Calculations on GaYSi₂ (No. 123) (on the lattice of YGaAl2) with DFT-HSE06 (remark: doubtful) yield an average electron speed at the Fermi level of 6.426 10⁵ m/s. Calculations on PtSnS₂Te₂ (No. 156) (+1% biaxial strain in the (0001) plane) with r2SCAN+D3(BJ) yield a V/N of 25.3 A^3/atom. With PET-MAD-S 1.6 (machine-learned potential), we obtain for GaMo₂ (No. 139) an elastic modulus C44 of 77.83 GPa, a Poisson's ratio (Voigt–Reuss–Hill average) of 0.286, a longitudinal wave velocity of the polycrystalline aggregate of 5.358 km s⁻¹, an isotropic aggregate VS of 2.933 km s⁻¹ and a Debye temperature derived from elastic moduli of 392.6 K. With DFT-r2SCAN, we obtain for ZrAl₂ZnN₄ (No. 6) an enthalpy of formation of -1.25 eV/atom. With r2SCAN+D3(BJ)-ATM, we obtain for Ga4Al4TeSe7 (P3m1) a V/N of 25.6 A^3/atom. With vdW-DF3-opt2, we obtain for InPt₂Ti₂Sb (No. 122) a V/N of 19.8 A^3/atom. Calculations on Sc3InY2N6 (Pmmm) with DFT-r2SCAN yield a calculated energy gap of 0.89 eV. As measured, AlAu4 (P213) has a volume of 16.59 Å³/atom (diffraction). Calculations on AlAu₄ (No. 65) with GAM yield a V/N of 19.5 A^3/atom.